First-principles data

Within r²SCAN+rVV10, Gd2TeSe2 (Immm) is found to have a formation energy from the elements of -1.96 eV/atom.

KAuTl$_{2}$ (P6$_{3}$/mmc) (no spin) was studied in r²SCAN, where its theoretical band gap E$_{g}$ equals 0.00 eV.

Within HSEsol, CsCuMoSe$_{4}$ (I$\bar{4}$) is found to have a formation energy from the elements of -0.69 eV/atom.

Within r²SCAN, TiCoH$_{3}$ (Cmcm) is found to have a formation energy from the elements of -0.31 eV/atom.

ThRh$_{6}$SnAs$_{3}$ (P$\bar{6}$m2) was studied in r²SCAN, where its average volume per atom equals 16.6 Å³ per atom.

CrOF$_{2}$ (I4$_{1}$/amd) was studied in r²SCAN+U (remark: the magnetic order is undecided), where its magnetic moment per atom equals 0.50 μB/atom.

MgAl$_{2}$TiO$_{6}$ (R3) was studied in r²SCAN, where its density equals 3.96 g/cm3.

CuInP$_{2}$Se$_{6}$ (CIPSe) (P31c) was studied in GGA-PBE, where its formation energy from the elements equals -0.23 eV/atom.

Within r²SCAN, MgZr$_{2}$N (R$\bar{3}$m) is found to have a formation energy from the elements of -0.97 eV/atom.

Experimentally, MnO(OH) (P21/c) has a bulk modulus of 86 GPa (powder, synchrotron X-ray diffraction in a diamond anvil cell to 12.7 GPa). gamma-manganese oxyhydroxide (P2$_{1}$/c) was studied in r²SCAN, where its bulk elastic modulus equals 108 GPa.

Within HSEsol, KBa$_{3}$GeCl$_{3}$ (Pm$\bar{3}$m) is found to have a magnetic moment per atom of 0.00 μB/atom.

K$_{2}$LiAlH$_{6}$ (R$\bar{3}$m) was studied in G₀W₀@r²SCAN, where its theoretical direct–fundamental quasiparticle gap difference (G₀W₀, electron–hole interaction neglected) equals 0.34 eV.

In the lab, CaPtF6 (R-3) shows a volume of 14.64 Å³/atom (diffraction). CaPtF$_{6}$ (calcium hexafluoroplatinate) (R$\bar{3}$) was studied in GGA-PBE, where its average volume per atom equals 16.4 Å³ per atom.

Within r²SCAN, PbCu$_{2}$Mn$_{2}$Fe$_{2}$S$_{7}$ (C2) is found to have a density of 4.52 g/cm3, a formation energy with respect to competing phases of 65 meV/atom and a cohesive energy per atom of 4.02 eV/atom.

NaCa4Ge3 (I4/mcm) was studied in r²SCAN, where its formation energy from the elements equals -0.61 eV/atom.

TlPF$_{6}$ (thallium hexafluorophosphate) (R$\bar{3}$m) was studied in HSE, where its theoretical band gap E$_{g}$ equals 7.23 eV.